{"compound": "BiInSb₂Te₆", "space_group": "No. 8", "system": "I(Te) center (site 3 of 6), 1 in every 18 substituted", "method": "optPBE-vdW", "remark": "doubtful: it includes the strain energy of another functional's geometry", "energy of substitution [eV]": -0.32}
{"compound": "intermetallic MgZr₂Pt(110) surface", "space_group": "No. 99", "system": "7.0 Å thick film", "method": "HSE06", "remark": "doubtful: it includes the strain energy of another functional's geometry", "E_surf [J m-2]": 1.61}
{"compound": "intermetallic Ti₅TaCo₆", "space_group": "No. 65", "method": "MACE-MPA-0 (machine-learned potential)", "lowest zone-centre optic mode frequency (negative when imaginary) [cm-1]": 64.00}
{"compound": "MgMn2O8", "system": "Re substituting for Mn in a sheet, 1 in 6", "method": "mTASK", "remark": "doubtful", "ionisation energy [eV]": 8.97}
{"compound": "intermetallic Zr₃In", "system": "(0001) film, thickness of about 10 Å, with substitution of the outermost In by Pb", "method": "HISS", "DOS near EF (about ±0.2 eV) [states/eV per atom]": 0.997}
{"compound": "HfPdAgIn", "space_group": "F-43m", "system": "(110) surface, 4.7 Å film", "method": "PBEsol", "electron work function [eV]": 4.27}
{"compound": "ZrNb2C3", "space_group": "Immm", "system": "(010) surface, 9.0 Å film", "method": "PET-OMAD-S (machine-learned potential)", "E_surf [J m-2]": 1.60}
{"compound": "In₅GaTe₄Se₂", "space_group": "No. 156", "system": "Si(In) center (site 4 of 5), 1 in every 15 substituted", "method": "rev-vdW-DF2", "DOS near EF (about ±0.4 eV) [states/eV per atom]": 0.403}
{"compound": "pyrite-type iron ditelluride", "experimental value": "FeTe2 (Pnnm): volume 21.44 Å³/atom (diffraction)", "method": "PET-OMat-S (machine-learned potential)", "volume per atom [Å3/atom]": 20.7}
{"compound": "InBi", "space_group": "P4/nmm", "system": "Si substituting for Bi, 12.5% Si", "method": "PBEsol", "DOS near EF (about ±0.4 eV) [states/eV per atom]": 0.430}
{"compound": "RuTlF₆ (ruthenium thallium fluoride)", "space_group": "No. 166", "system": "(11-20) facet, 11.5 Å thick film", "method": "r2SCAN", "computed energy gap [eV]": 1.33}
{"compound": "Pt2Sn5", "space_group": "R-3m", "system": "(10-11) surface, 3.9 Å film", "method": "PBEsol", "DOS near EF (about ±0.2 eV) [states/eV per atom]": 0.561}
{"compound": "V4CrFe3", "space_group": "P4/mmm", "system": "neutral Cr vacancy, 32-atom cell, from the pure elements", "method": "r2SCAN", "remark": "doubtful", "formation energy [eV]": 3.00}
{"compound": "intermetallic Pt₆AuGa", "space_group": "No. 123", "system": "neutral V(Pt) center (next to 4 Au and 8 Pt), cell size N_atoms = 32", "method": "AM05", "DOS near EF (about ±0.4 eV) [states/eV per atom]": 0.891}
{"compound": "Pt10ZnHgAl4", "space_group": "Immm", "method": "r2SCAN", "formation energy [eV atom⁻¹]": -0.72}
{"compound": "MnWO4", "space_group": "P2/c", "system": "neutral W vacancy, 24-atom cell", "method": "HSEsol", "computed largest Eg near the Fermi energy [eV]": 1.713, "computed highest occupied to lowest unoccupied eigenvalue gap [eV]": 1.713, "total spin moment per cell [μB]": 14, "maximum site-projected spin moment [μB]": 3.841}
{"compound": "Y₅C (yttrium carbide)", "space_group": "No. 166", "method": "HSE06", "DOS near EF (about ±0.4 eV) [states/eV per atom]": 0.952}
{"compound": "intermetallic MgPtAgGa", "space_group": "No. 216", "system": "Li(Mg) center, 1 in every 8 substituted", "method": "r2SCAN", "DOS near EF (about ±0.4 eV) [states/eV per atom]": 0.301}
{"compound": "IrBiS (iridium bismuth sulfide)", "space_group": "No. 29", "system": "(100) facet, 9.2 Å thick film", "method": "r2SCAN", "remark": "doubtful: the gap is so narrow that the bands may be crossed or inverted", "computed Eg^dir [eV]": 0.192}
{"compound": "In₅Ga₂P₃Sb₄", "space_group": "No. 8", "system": "neutral Inᵢ center, cell size N_atoms = 42", "method": "PBEsol", "remark": "doubtful", "total spin moment per cell [μB]": 0.101, "maximum site-projected spin moment [μB]": 0.018}
{"compound": "Cu₂HgGeSSe₃", "space_group": "No. 8", "method": "r2SCAN", "volume per atom [Å3/atom]": 22.3}
{"compound": "CrPd₂O₆ (chromium palladium oxide)", "system": "sheet", "method": "PBEsol+U", "ionisation energy [eV]": 7.54}
{"compound": "SnGeSe₄", "space_group": "No. 112", "system": "neutral V(Se) center, 24-atom supercell, referenced to the pure elements", "method": "HSE06", "formation energy [eV]": 1.56}
{"compound": "Ti2Ni2Al", "space_group": "P4/mbm", "system": "(100) surface, 13.4 Å film", "method": "HSE06", "computed energy gap [eV]": 0.00}
{"compound": "intermetallic CaPd₆In₆", "space_group": "No. 12", "system": "neutral V(In) center (14-fold site), cell size N_atoms = 26", "method": "r2SCAN", "DOS near EF (about ±0.4 eV) [states/eV per atom]": 0.444}
{"compound": "Cr₄Co₃IrC₂ (chromium cobalt iridium carbide)", "space_group": "No. 8", "method": "PBEsol", "remark": "doubtful", "net magnetic moment μ [μB per atom]": 0.23}
{"compound": "Y₄InS₃ (yttrium indium sulfide)", "space_group": "No. 139", "method": "WC", "remark": "doubtful: it includes the strain energy of another functional's geometry", "formation energy [eV atom⁻¹]": -1.68}
{"compound": "intermetallic Ni₇PdAu₆Al₂", "space_group": "No. 5", "method": "r2SCAN", "calculated density [g/cm^3]": 13.28, "mean nearest-neighbour distance [angstrom]": 2.583, "cell length a [angstrom]": 5.578, "lattice parameter b [angstrom]": 14.12, "c-axis lattice parameter [angstrom]": 5.568, "conventional unit-cell parameter β [deg]": 90.69}
{"compound": "intermetallic PdAu(100) surface", "space_group": "No. 51", "system": "7.0 Å thick film", "method": "optB88-vdW", "remark": "doubtful: it includes the strain energy of another functional's geometry", "E_surf [J m-2]": 1.28}
{"compound": "Sc2GeSe4", "space_group": "R3m", "method": "rVV10", "DOS near EF (about ±0.4 eV) [states/eV per atom]": 0.189}
{"compound": "intermetallic CoNi₂", "system": "(001) film, around 10 Å in thickness", "method": "r2SCAN", "remark": "doubtful", "spin polarisation near the Fermi level [%]": -74.62}
{"compound": "PbCd₃S₄ (lead cadmium sulfide)", "space_group": "No. 8", "method": "HSE06", "computed energy gap [eV]": 2.01}